Simulation summary

* triclinic C2H6N10S2 (No. 2), under 1.5 GPa pressure: r2SCAN+D3(BJ) lattice parameter a 5.394 Å, unit-cell edge length b 5.660 Å, c 6.877 Å, mass density 1.981 g/cm3, nearest-neighbor distance averaged over all atoms 1.251 Å, shortest N nearest-neighbour distance 1.041 Å
* rhombohedral PtP (platinum phosphide) (No. 166), -1.5% isotropic strain within the (0001) plane: PBEsol mean atomic volume 16 Å³/atom
* monoclinic Y-Co-Ir-Ni compound Y2CoIr2Ni (No. 12): PBEsol mean atomic volume 16 Å³/atom
* CdZnSnO4 (Pmma), -3% uniaxial strain along [001], other dimensions held: r²SCAN (remark: doubtful: two programs disagree under PBEsol) energy difference ΔE with respect to the unstrained lattice 8.125 meV atom⁻¹
* NaSn2As2 (R-3m): PBEsol lattice parameter a 4.004 Å, c 27.52 Å, mass density 5.351 g/cm3, nearest-neighbor distance averaged over all atoms 2.764 Å, shortest Sn nearest-neighbour distance 2.686 Å, largest Sn–ligand distance in the first coordination shell 2.686 Å; vs lab value: a = 4.004, c = 27.594 Å (trigonal layered, SnAs bilayers, hexagonal setting, powder XRD)
* tetragonal Ti2VIr2CoAl2 (No. 115), P-4m2 atomic arrangement with 100% mixed pairs: PBEsol electronic DOS in a window of about ±0.4 eV centered on the Fermi energy 0.545 states/eV per atom, spin polarisation in the vicinity of the Fermi level -22.53 %, maximum site-projected spin moment 1.694 Bohr magnetons
* trigonal Rb2PtC6N6 (No. 162): r²SCAN mean atomic volume 23 Å³/atom
* IrTl2AsO8 (Cmmm): LDA calculated electronic band gap 0.0 eV
* trigonal GaGeSb (No. 164): vdW-DF2 mean atomic volume 31 Å³/atom
* cubic SnTe, uniaxial strain ε = -1.6% along [001]: HSE06 mean atomic volume 32 Å³/atom; vs lab value: unstrained SnTe (Fm-3m): volume = 31.11 Å³/atom (diffraction)
* tetragonal Ba3Sc2Cu2O5S2 (No. 139), -0.5% isotropic strain within the (110) plane: PBEsol mean atomic volume 16 Å³/atom
* orthorhombic HfGe2 (hafnium germanide) (No. 63): WC electronic DOS in a window of about ±0.2 eV centered on the Fermi energy 0.285 states/eV per atom
* monoclinic Li4Ba2SrCaP4 (No. 12): r²SCAN (remark: doubtful) CBM effective mass 0.51 mₑ
* chalcopyrite MgGeAs2, under 0.5 GPa pressure: vdW-DF2 G_VRH 24.51 GPa, polycrystalline Young's modulus (Hill) 62.20 GPa, elastic stiffness c11 69.28 GPa, elastic stiffness c12 33.35 GPa, elastic stiffness c13 34.45 GPa, elastic stiffness c33 61.41 GPa
* trigonal NaCrS2 (sodium chromium sulfide) (No. 164): LDA magnetization M 0.8 μB per atom
* trigonal AlGaN2 (aluminum gallium nitride) (No. 156), P3m1 atomic arrangement with 50% mixed pairs: WC calculated electronic band gap 2.9 eV
* hexagonal Sr-Pt-Cu compound Sr2PtCu (No. 194), under biaxial strain of +3% in the (0001) plane, other dimensions fixed: r²SCAN electronic DOS in a window of about ±0.2 eV centered on the Fermi energy 0.662 states/eV per atom, energy difference ΔE with respect to the unstrained lattice 18.15 meV atom⁻¹, average in-plane normal stress (+ tensile, − compressive) 2.823 GPa
* cubic Pu4BiN3 (plutonium bismuth nitride) (No. 221): PBEsol (remark: doubtful) formation enthalpy -0.3 eV per atom
* tetragonal Ga8As7Sb (No. 121): PBEsol (remark: doubtful: the gap is so narrow that the bands may be inverted) CBM effective mass 0.02 mₑ
* GaAl4N5 (I-4): evGW0@r2SCAN calculated Eg^dir 5.260 eV
* TaN (P63/mmc), at 1.5 GPa: r²SCAN electronic DOS in a window of about ±0.2 eV centered on the Fermi energy 0.246 states/eV per atom, average Fermi velocity 4.952 10⁵ m/s
* cubic Cs2PbCrCl6 (cesium lead chromium chloride) (No. 225), FM: HSE06 maximum site-projected spin moment 3.676 Bohr magnetons
* tetragonal Cd2HgTe3 (cadmium mercury telluride) (No. 139): PBEsol formation enthalpy -0.2 eV per atom
* tetragonal Mn-Ni-Pd-Cu compound Mn2Ni2PdCu (No. 107): PBEsol electronic DOS in a window of about ±0.4 eV centered on the Fermi energy 0.606 states/eV per atom, spin polarisation in the vicinity of the Fermi level -1.67 %, maximum site-projected spin moment 3.580 Bohr magnetons, configurational energy relative to the ordered I4/mmm structure containing 67% unlike pairs 3.246 meV atom⁻¹